Calculated properties

## Rb2AuCl (R-3m), neutral missing Cl atom (VCl), 28-atom cell
r²SCAN results
remark: doubtful: the moment doesn't fit the electron count, so bands are partly filled on this k-mesh
calculated largest eigenvalue gap in the neighborhood of the Fermi level: 2.377 eV
calculated energy gap between occupied and unoccupied states: 0.000 eV

## AuAlS2 (P2/c), neutral Al on the Au site (AlAu), 32-atom cell
PBEsol results
calculated largest eigenvalue gap in the neighborhood of the Fermi level: 0.250 eV
calculated energy gap between occupied and unoccupied states: 0.000 eV

## In5P2As2Sb (Cm), neutral Sb on the In site (SbIn) (next to 3 P and 1 Sb), 30-atom cell
PBE0 results
calculated largest eigenvalue gap in the neighborhood of the Fermi level: 1.052 eV
calculated energy gap between occupied and unoccupied states: 1.052 eV

## Cs2ZrI3Cl3 (Fmm2), Te substituting for Cl (TeCl) (site 2 of 2), 16.7% Te
HSE06 results
calculated largest eigenvalue gap in the neighborhood of the Fermi level: 1.219 eV
calculated energy gap between occupied and unoccupied states: 1.219 eV
cell spin magnetic moment: 1 μB
max. atomic spin moment ms: 0.561 μB

## CsCuZnSe2 (Cmme)
r2SCANh results
calculated largest eigenvalue gap in the neighborhood of the Fermi level: 3.077 eV
calculated energy gap between occupied and unoccupied states: 3.077 eV

## 2H-Si
PBEsol results
calculated largest eigenvalue gap in the neighborhood of the Fermi level: 0.291 eV
calculated energy gap between occupied and unoccupied states: 0.291 eV
observed: band gap = 1.2 eV (4-layer polytype, optical transmission)

## AgHg2TlS4 (I-42m)
HSE06 results
calculated largest eigenvalue gap in the neighborhood of the Fermi level: 0.509 eV
calculated energy gap between occupied and unoccupied states: 0.509 eV

## Ge3Sb2Se2Te4 (Cm)
N12-SX results
calculated largest eigenvalue gap in the neighborhood of the Fermi level: 0.251 eV
calculated energy gap between occupied and unoccupied states: 0.251 eV

## Sc2InGaN4 (R3m)
PBE0 results
calculated largest eigenvalue gap in the neighborhood of the Fermi level: 2.837 eV
calculated energy gap between occupied and unoccupied states: 2.837 eV

## Sc2ZnSnN4 (Pm), neutral missing Sn atom (VSn), 32-atom cell
PBE0 results
remark: doubtful
calculated largest eigenvalue gap in the neighborhood of the Fermi level: 1.506 eV
cell spin magnetic moment: 2 μB

## Mg2Zn5S6Se (R3m), In substituting for Zn (site 5 of 5), 1 in 15
vdW-DF2 results
remark: doubtful: the moment doesn't fit the electron count, so bands are partly filled on this k-mesh
calculated largest eigenvalue gap in the neighborhood of the Fermi level: 1.122 eV
calculated energy gap between occupied and unoccupied states: 0.000 eV

## La3NiInS7 (P63), Cl substituting for S (ClS) (site 1 of 3), 1 in 14
HSE06 results
remark: not the ground state; doubtful
calculated largest eigenvalue gap in the neighborhood of the Fermi level: 1.199 eV

## Zn4SSe3 (Cm), neutral missing Se atom (VSe) (site 3 of 3), 32-atom cell
HSE06 results
calculated largest eigenvalue gap in the neighborhood of the Fermi level: 2.784 eV
calculated energy gap between occupied and unoccupied states: 2.784 eV

## CaTiGeO5 (C2/c)
PBEsol results
calculated largest eigenvalue gap in the neighborhood of the Fermi level: 2.828 eV
calculated energy gap between occupied and unoccupied states: 2.828 eV

## Ga10Al6PSe13S2 (P3m1), far pair
HSE06+D3(BJ) results
remark: doubtful: the moment doesn't fit the electron count, so bands are partly filled on this k-mesh
calculated largest eigenvalue gap in the neighborhood of the Fermi level: 0.615 eV
calculated energy gap between occupied and unoccupied states: 0.000 eV
cell spin magnetic moment: 1.5 μB
max. atomic spin moment ms: 0.205 μB

## Ba3SiO5 (I4/mcm), Ge substituting for O (next to 6 Ba), 1 in 20
evGW@r2SCAN results
remark: doubtful
calculated largest eigenvalue gap in the neighborhood of the Fermi level: 2.002 eV
calculated energy gap between occupied and unoccupied states: 2.002 eV

## ScAgP2O7 (C2)
HSE06 results
calculated largest eigenvalue gap in the neighborhood of the Fermi level: 4.875 eV
calculated energy gap between occupied and unoccupied states: 4.875 eV

## monazite-type CaSeO4
HSE06 results
calculated largest eigenvalue gap in the neighborhood of the Fermi level: 5.948 eV
calculated energy gap between occupied and unoccupied states: 5.948 eV

## 8H-ZnS (P63mc), Mo substituting for Zn (site 2 of 4), 1 in 24
sX-LDA results
calculated largest eigenvalue gap in the neighborhood of the Fermi level: 1.697 eV
calculated energy gap between occupied and unoccupied states: 1.019 eV
observed: undoped ZnS (8H, P63mc): band gap = 3.83 eV

## K3AlO3 (C2/m)
DD-r2SCANH results
calculated largest eigenvalue gap in the neighborhood of the Fermi level: 6.706 eV
calculated energy gap between occupied and unoccupied states: 6.706 eV

## CaCuW2O8 (P-1), P substituting for O (PO) (site 4 of 4), 1 in 32
r2SCAN+D3(BJ) results
calculated largest eigenvalue gap in the neighborhood of the Fermi level: 1.305 eV
calculated energy gap between occupied and unoccupied states: 0.361 eV

## Al14GeP10Sb5 (C2)
HISS results
calculated largest eigenvalue gap in the neighborhood of the Fermi level: 1.026 eV
calculated energy gap between occupied and unoccupied states: 0.409 eV
max. atomic spin moment ms: 0.130 μB

## Cu2HgI4 (P-42m), S substituting for I (SI), 1 in 16
PBEsol results
remark: doubtful: the result may have an error that comes from the set-up or the analysis
calculated largest eigenvalue gap in the neighborhood of the Fermi level: 0.393 eV
observed: Cu2HgI4 (I-42m): band gap = 1.96 eV (film, optical measurement)

## SiGe3C4 (Cm), neutral Ge on the C site (GeC) (site 2 of 4), 32-atom cell
r²SCAN results
calculated largest eigenvalue gap in the neighborhood of the Fermi level: 1.406 eV
calculated energy gap between occupied and unoccupied states: 1.406 eV